First-principles data

* NbTaK₂O₆ (P4/mmm): PBEsol (remark: without LO-TO splitting) top optical phonon 819 cm-1
* chalcopyrite cadmium silicon arsenide: r2SCAN (remark: without LO-TO splitting) top optical phonon 385 cm-1
* Al₃As₂Sb (P3m1), +0.75% [0001] uniaxial strain: PET-MAD-S 1.6 (machine-learned potential) (remark: without LO-TO splitting) top optical phonon 365 cm-1
* Cu₅Tl₃O₄ (Cm): MACE-MPA-0 (machine-learned potential) (remark: without LO-TO splitting) top optical phonon 595 cm-1
* anduoite (ruthenium diarsenide), biaxially strained by +1% in the (001) plane: PBE (remark: without LO-TO splitting) top optical phonon 284 cm-1
* α-NiS (P63/mmc), +3.6% shear strain between [11-20] and [1-100]: CHGNet 0.3.0 (machine-learned potential) (remark: without LO-TO splitting) top optical phonon 187 cm-1; vs experimental value: unstrained NiS (R3m): highest zone-centre phonon 370 cm⁻¹ (Raman)
* wurtzite aluminum antimonide: revPBE (remark: without LO-TO splitting) top optical phonon 308 cm-1; vs experimental value: AlSb (F-43m): highest zone-centre phonon 319 cm⁻¹ (infrared reststrahlen reflectivity)
* HgCd₄S₅ (Imm2): LDA (remark: without LO-TO splitting) top optical phonon 300 cm-1
* FePt (Pm3̄m), keeping the CoFe lattice: PBE (remark: without LO-TO splitting) top optical phonon 282 cm-1
* Al₂Ga (P3̄m1): PET-MAD-S 1.6 (machine-learned potential) (remark: without LO-TO splitting) top optical phonon 269 cm-1
* titanium orthosilicate (Cmmm), biaxially strained by +0.8% in the (010) plane: PET-OMat-S (machine-learned potential) (remark: without LO-TO splitting) top optical phonon 817 cm-1
* antifluorite Na2S (Fm-3m), -0.5% biaxial strain in the (001) plane: PBE (remark: without LO-TO splitting) top optical phonon 203 cm-1
* ferroelectric sodium nitrite, +1.6% [001] uniaxial strain: MACE-MPA-0+D3(BJ) (machine-learned potential) (remark: without LO-TO splitting) top optical phonon 1321 cm-1; vs experimental value: unstrained NaNO2 (ferroelectric, Imm2): highest zone-centre phonon 1320 cm⁻¹ (298 K, nu1 internal mode, A1; only TO frequencies listed)
* NiCoFe₃ (R3m): MACE-MPA-0 (machine-learned potential) (remark: without LO-TO splitting) top optical phonon 221 cm-1
* Pb₄HgPd (I422): PBE (remark: without LO-TO splitting) top optical phonon 134 cm-1
* W12Pt2AgAl (P2/m): EAM (force field) (remark: without LO-TO splitting) top optical phonon 288 cm-1